DFT results

## CsCdBr3 (P63/mmc), (10-10) surface, 6.6 Å film
PBEsol results
calculated min. direct gap: 3.203 eV
experimental value: bulk CsCdBr3 (P63/mmc): optical gap 4.1 eV (experimental value quoted from earlier work)

## baddeleyite-type TaNO, (001) surface, 10.3 Å slab
PBE0@PBE results
calculated min. direct gap: 3.828 eV
experimental value: bulk TaNO (P21/c): smallest direct gap 2.67 eV (powder, optical)

## BiSb3Se2Te4 (Cm), (010) surface, 4.2 Å slab
HSE06@PBE results
calculated min. direct gap: 1.919 eV

## Li4AlTaO6 (Amm2), (010) surface, 5.2 Å slab
PBE0@PBE results
calculated min. direct gap: 6.018 eV